Task: estimate the DFT-PBEsol result for CsCd4N2As (No. 123).
Answer: atomic volume 22.0 Å3/atom

Q: What does DFT-PBEsol give for WNi7 (No. 187)?
A: The atomic volume is 11.0 Å3/atom.

Task: estimate the DFT-r2SCAN result for Ta6FeP2 (No. 189).
Answer: atomic volume 15.6 Å3/atom

Task: estimate the DFT-r2SCAN result for Rh6PdCu (No. 12).
Answer: atomic volume 13.6 Å3/atom

Task: estimate the DFT-r2SCAN result for VNiSb (No. 194) (remark: doubtful).
Answer: atomic volume 15.0 Å3/atom

Q: What does DFT-PBEsol give for PtHg5 (No. 189)?
A: The atomic volume is 20.2 Å3/atom.

Q: What does SevenNet-l3i5 (machine-learned potential) give for W3Au (No. 223)?
A: The atomic volume is 16.6 Å3/atom.

Task: estimate the vdW-DF-C09 result for TiPt2Al5 (No. 139).
Answer: atomic volume 15.2 Å3/atom

Task: estimate the MACE-MPA-0 (machine-learned potential) result for In3GaTe2S2 (No. 22) (pressure: 1.5 GPa).
Answer: atomic volume 27.9 Å3/atom

Q: What does DFT-PBEsol give for AgCu2Bi4 (No. 166)?
A: The atomic volume is 23.9 Å3/atom.

Q: What does DFT-HSE06 give for CsNaOsO4 (I-4) (+2% uniaxial strain along [001])?
A: The atomic volume is 24.2 Å3/atom.

Q: What does rVV10 give for C4H5N3O2 (No. 1) (pressure: 2 GPa)?
A: The atomic volume is 8.5 Å3/atom.
As measured, C4H5N3O2 (P1) at ambient pressure has a volume of 9.69 Å³/atom (105 K, diffraction).